{"compound": "trigonal zinc silicon nitride (ZnSiN2)", "space_group": "P3m1", "system": "(11-20) slab, 9.1 Å thick film", "method": "DFT-PBE", "electron affinity (EA) [eV]": 3.99}
{"compound": "cubic gold (Au)", "space_group": "Fm-3m", "system": "(111) slab, 16.5 Å thick film", "method": "DFT-PBEsol", "average distance from each atom to its closest neighbor [Å]": 2.883, "separation of the film's two opposite outermost atomic planes [Å]": 14.15, "shortest interatomic distance [Å]": 2.881}
{"compound": "cooperite (platinous sulfide)", "method": "PET-OMat-S (machine-learned potential)", "average volume per atom [Å^3/atom]": 19.0, "measured": "volume = 18.36 Å³/atom (diffraction)"}
{"compound": "ScCu2InO4", "space_group": "C2/m", "method": "PBE+U", "conduction-band effective mass [m_0]": 0.48}
{"compound": "BiS2Sb3Se2Te2", "system": "2D slab", "method": "HSEsol", "electron affinity (EA) [eV]": 4.88}
{"compound": "orthorhombic GeMoSi3W(010) surface", "space_group": "Amm2", "system": "4.6 Å thick film", "method": "DFT-PBEsol", "work function φ [eV]": 4.49}
{"compound": "tetragonal AlInSe4Tl2(100) surface", "space_group": "I-42m", "system": "12.0 Å thick film", "method": "HSE06@PBE", "calculated minimum direct energy gap [eV]": 1.423}
{"compound": "MgIn5", "space_group": "P-62m", "system": "(10-10) surface, 20.2 Å film", "method": "DFT-PBE", "calculated Eg [eV]": 0.00}
{"compound": "rhombohedral silver indium ditelluride (AgInTe2)", "space_group": "R-3m", "system": "neutral Te(Ag), 28-atom simulation cell", "method": "optB88-vdW", "density of states N(E) averaged over approximately EF ± 0.4 eV [states/eV per atom]": 0.439}
{"compound": "tetragonal Co2MoSi2V", "space_group": "P-4m2", "system": "neutral Co(V), 24-atom simulation cell", "method": "DFT-PBE", "remark": "doubtful", "density of states N(E) averaged over approximately EF ± 0.4 eV [states/eV per atom]": 0.475, "degree of spin polarisation around EF [%]": -29.33}
{"compound": "GaAl", "space_group": "R-3m", "method": "DFT-PBE", "unit-cell parameter a [Å]": 2.913, "lattice constant c [Å]": 14.39, "mass per unit volume [g cm⁻³]": 4.555, "average distance from each atom to its closest neighbor [Å]": 2.913, "shortest interatomic distance [Å]": 2.913}
{"compound": "WSiC2", "space_group": "P3m1", "system": "B substituting for C (next to 3 Si and 1 W), 1 in 16", "method": "AM05", "density of states N(E) averaged over approximately EF ± 0.4 eV [states/eV per atom]": 0.342}
{"compound": "ZrGeTe4", "space_group": "Cmc21", "system": "(110) surface, 3.8 Å film", "method": "HSE06@PBE", "electron affinity (EA) [eV]": 3.52}
{"compound": "full-Heusler Co2SnTi", "system": "Ni(Co), 25% Ni doping", "method": "DFT-r2SCAN", "density of states N(E) averaged over approximately EF ± 0.4 eV [states/eV per atom]": 0.404, "total spin magnetic moment of the cell [μB]": 4.083, "largest atomic spin magnetic moment [μB]": 1.343}
{"compound": "Au2CuSn", "space_group": "P4mm", "method": "PET-OMAD-S (machine-learned potential)", "average volume per atom [Å^3/atom]": 17.2}
{"compound": "hcp Ag", "space_group": "P63/mmc", "system": "(0001) surface, 9.6 Å film", "method": "DFT-PBEsol", "remark": "doubtful: it includes the strain energy of another functional's geometry", "surface energy σ [J/m^2]": 0.97, "measured": "Ag (Fm-3m): mean surface energy = 1.14 J/m² (crystal-vapour)"}
{"compound": "monoclinic Re2S7SeW2", "space_group": "Pm", "method": "PBE+D3(BJ)", "average volume per atom [Å^3/atom]": 17.5}
{"compound": "trigonal As2GaIn3Sb2", "space_group": "P3m1", "method": "PET-MAD-S 1.6 (machine-learned potential)", "C44 [GPa]": 20.90, "max. Γ phonon freq. (computed cell) [cm-1]": 242.2}
{"compound": "geversite (platinum diantimonide)", "system": "Bi(Sb), 12.5% Bi doping", "method": "DFT-r2SCAN", "density of states N(E) averaged over approximately EF ± 0.4 eV [states/eV per atom]": 0.166}
{"compound": "CaCl2", "space_group": "Fm-3m", "method": "HSE06@PBE", "calculated Eg [eV]": 6.43, "measured": "CaCl2 (Pnnm): band gap = 10.5 eV (single crystal, XPS and quantum yield)"}
{"compound": "CdI2", "system": "sheet", "method": "DFT-HSE06", "electron affinity (EA) [eV]": 3.63}
{"compound": "AuIn2", "space_group": "Fm-3m", "system": "(110) surface, 6.9 Å film", "method": "DFT-PBEsol", "work function φ [eV]": 4.26}
{"compound": "hexagonal quicksilver (Hg)", "space_group": "P6/mmm", "system": "neutral V(Hg) (14-fold site), 27 atoms per supercell, pure elements as reference", "method": "DFT-PBEsol", "defect formation energy [eV]": 0.25}
{"compound": "Ga4Sb3Bi", "space_group": "Pmm2", "method": "DFT-PBEsol", "unit-cell parameter a [Å]": 4.366, "lattice constant b [Å]": 8.749, "lattice constant c [Å]": 6.142, "mass per unit volume [g cm⁻³]": 6.037, "average distance from each atom to its closest neighbor [Å]": 2.659, "mean bond length at the Ga site for 4-fold coordination [Å]": 2.671}